Simulation summary

| formula | space group | system | method | remark | result | experiment |
|---|---|---|---|---|---|---|
| Ir12Gd2Sb7 | P-6, hexagonal | - | PBE+U | - | largest single-site spin moment (m_max) 6.900 μB | - |
| rutile cobaltous fluoride | - | -3.6% biaxial strain in the (001) plane | GGA-PBE | - | largest single-site spin moment (m_max) 2.585 μB; E_strained − E_unstrained 15.57 meV atom⁻¹; direction-averaged in-plane stress σ_ip (positive for tension) -5.560 GPa | unstrained CoF2 (P42/mnm): ordered moment 2.57 μB (for Co, at a low temperature) |
| cubic perovskite potassium trifluoronickelate | Pm-3m, cubic | +0.75% biaxial strain in the (001) plane | r²SCAN | not the ground state | largest single-site spin moment (m_max) 1.801 μB; E_strained − E_unstrained 0.561 meV atom⁻¹; direction-averaged in-plane stress σ_ip (positive for tension) 1.367 GPa | unstrained KNiF3 (perovskite, Pm-3m): ordered moment 2.2 μB (for Ni) |
| CoFeGeSi | P2_1, monoclinic | - | GGA-PBEsol | - | largest single-site spin moment (m_max) 0.900 μB | - |